Calculated properties

| crystal | symmetry | system | theory | remark | result | experiment |
|---|---|---|---|---|---|---|
| CsNa2As | Fm-3m | - | AM05 | - | lowest optical phonon at the zone centre (negative if imaginary) 57.69 cm⁻¹ | - |
| BaNb2O6 | Pbam | - | PBE0-1/3 | - | calculated band gap 5.70 eV | BaNb2O6 (C2221): band gap = 3.84 eV (powder, diffuse reflectance) |
| B₂Ti₃ | P4/mbm | - | r2SCAN meta-GGA | - | volume 11.7 Å³ per atom | - |
| Mg₃OsSc₂ | P4/mmm | - | DFT (PBEsol) | - | density of states within about 0.2 eV of the Fermi level 0.419 states/eV per atom; shear modulus (Hill average) 35.91 GPa; Young's modulus (Hill average) 89.64 GPa; elastic constant C11 147.0 GPa; elastic constant C12 30.09 GPa; elastic constant C13 43.80 GPa | - |
| BaPt3 | R-3m | -4.5% uniaxial strain along [11-20], other dimensions held | MACE-MPA-0 (machine-learned potential) | - | energy relative to the unstrained cell 37.64 meV/atom; uniaxial stress, positive in tension -11.06 GPa | - |
| AgLuSSe | R3̄m | -3% equibiaxial strain in (112̄0) | r2SCAN meta-GGA | without LO-TO splitting | highest zone-center phonon frequency 310 cm⁻¹ | - |
| CaGaOP | P3m1 | - | PET-MAD-S 1.6 (machine-learned potential) | - | volume 17.7 Å³ per atom | - |
| CsLiS₂Zn | C2/c | - | r2SCAN meta-GGA | - | formation energy -1.31 eV per atom | - |
| MgZn3S2Se2 | R3m | - | AM05 | - | volume 21.8 Å³ per atom | - |
| AcNa₂Se₄Y | P2/m | - | r2SCAN+SOC | - | calculated band gap 2.35 eV | - |
| AuCaPdZn | R3m | - | DFT (PBEsol) | - | resistivity at 300 K 9.6 μΩ cm | - |
| Al₅GaN₅P | P3m1 | +1% equibiaxial strain in (0001) | DFT (PBEsol) | - | volume 12.0 Å³ per atom | - |
| Cd2AgAlTe4 | I-42m | - | r2SCANh | - | calculated band gap 1.87 eV | - |
| AsB₄P₂Sb | Amm2 | under 5 GPa | r2SCAN meta-GGA | - | longest distance from As to its first shell of neighbours 2.086 Å; change in volume -3.253 % | - |
| CN₃NbW₃ | P3m1 | - | AM05 | - | volume 10.3 Å³ per atom | - |
| PtNiAl2 | Fm-3m | - | TPSS | - | density of states within about 0.2 eV of the Fermi level 0.379 states/eV per atom; mean Fermi velocity 8.140 10⁵ m/s | - |
| Cl₄O₂Rb₂Ru | I4/mmm | - | GW (G0W0 from r2SCAN) | - | calculated smallest direct gap 4.268 eV | - |
| La₄O₄STe | Cmmm | - | HSE06 hybrid DFT | - | lowest optical phonon at the zone centre (negative if imaginary) 35.37 cm⁻¹ | - |
| K2CdGeS4 | I-4 | - | HSE06 hybrid DFT | - | calculated band gap 3.37 eV | - |
| dehydroxylated pyrophyllite (Al2Si4O11) | P-1 | +0.75% uniaxial strain along [010] | HSE06+D3(BJ) | - | lowest optical phonon at the zone centre (negative if imaginary) 86.78 cm⁻¹ | - |
| Ag₃PS₄ | Pmn2₁ | - | evGW0@r2SCAN | - | calculated smallest direct gap 2.217 eV | band gap = 2.43 eV (powder, diffuse reflectance) |
| CGaMo₂ | R3m | - | r2SCAN meta-GGA | - | formation energy -0.15 eV per atom | - |
| Br₄Cs₂Pd | I4/mmm | - | r2SCAN meta-GGA | - | lowest optical phonon at the zone centre (negative if imaginary) 23.50 cm⁻¹; mean electronic relative permittivity 2.763; long-wavelength refractive index (mean over directions) 1.662 | - |
| CdI2-type NiTe₂ | - | - | r2SCAN meta-GGA | doubtful | Drude plasma energy (mean over directions) 4.654 eV; Drude plasma energy (in the basal plane) 4.740 eV | - |
| AsClSe | P2₁/m | - | optB88-vdW | - | calculated band gap 1.07 eV | - |
| Sb4TeSe5 | Cm | - | BEEF-vdW | - | lowest optical phonon at the zone centre (negative if imaginary) 32.77 cm⁻¹ | - |
| PtS₂SeSnTe | C2/m | uniaxially strained by -2.4% along [010] | r2SCAN+D3(BJ)-ATM+SOC | - | calculated band gap 0.65 eV | - |
| HfS₅SeTi₂ | P3m1 | - | r2SCAN+D3(BJ) | - | lattice constant a 3.507 Å; lattice constant c 17.47 Å; density 4.582 g/cm³; mean distance to the nearest neighbour 2.473 Å | - |
| MoW3O12 | P1 | - | HISS | - | highest zone-centre vibration of the computed cell 1142 cm⁻¹; energy of mixing from WO3 and MoO3 in the P21/c structure 3.712 meV/atom | - |
| Ga3AlP3Sb | Amm2 | - | PET-OMAD-S (machine-learned potential) | - | shear modulus (Hill average) 37.15 GPa; Young's modulus (Hill average) 94.45 GPa; Poisson's ratio (Hill average) 0.271; Vickers hardness (empirical estimate) 5.610 GPa; longitudinal speed of sound in a polycrystal 5.294 km/s; transverse speed of sound in a polycrystal 2.967 km/s | - |
| MnO₃Sr₂ | Immm | - | HSEsol | - | calculated band gap 0.00 eV | - |
| Na₃S₃SeV | R3m | - | MACE-MPA-0 (machine-learned potential) | - | volume 40.7 Å³ per atom | - |